| crystal | space group | case | functional | remark | result | lab value |
|---|---|---|---|---|---|---|
| orthorhombic ordered Cd0.5Zn0.5Te | Pna21, No. 33 | - | DFT (r2SCAN) | - | a 7.719 Å; b lattice parameter 8.956 Å; c-axis lattice parameter 7.344 Å; crystal density 5.664 g/cm³; mean nearest-neighbour distance 2.693 Å; shortest bond length from Cd to its first coordination sphere 2.833 Å | - |
| Hf3MoSe6 | R-3 | - | SevenNet-l3i5 (machine-learned potential) | without LO-TO splitting | maximum zone-center phonon frequency (no LO-TO splitting) 243 cm-1 | - |
| monoclinic Pb5MgSe6 | C2/m, No. 12 | - | PET-OMat-S (machine-learned potential) | - | average volume per atom 28.6 Å³ per atom | - |
| orthorhombic SrSnO3 | Pnma, No. 62 | shear strain of +1.8% between the [001] and [010] directions | r2SCAN+D3(BJ)-ATM | - | conduction-band effective mass 0.36 m_e | - |
| hexagonal V5Ge3 | P63/mcm, No. 193 | - | CHGNet 0.3.0 (machine-learned potential) | - | average volume per atom 14.1 Å³ per atom | volume 14.23 Å³/atom (diffraction) |
| Cs2KMoBr6 | Fm-3m | - | DFT (PBEsol) | doubtful: two programs disagree under PBEsol | largest atomic spin magnetic moment 2.383 Bohr magnetons | - |
| monoclinic ordered Ta1.5Nb0.5Ru | Pm, No. 6 | - | DFT-LDA | - | density of states within about 0.4 eV of the Fermi energy 0.832 states/eV per atom | - |
| monoclinic In2Ga4Te5Se | Cm, No. 8 | - | HSE06+D3 | - | theoretical min. direct gap 1.560 eV | - |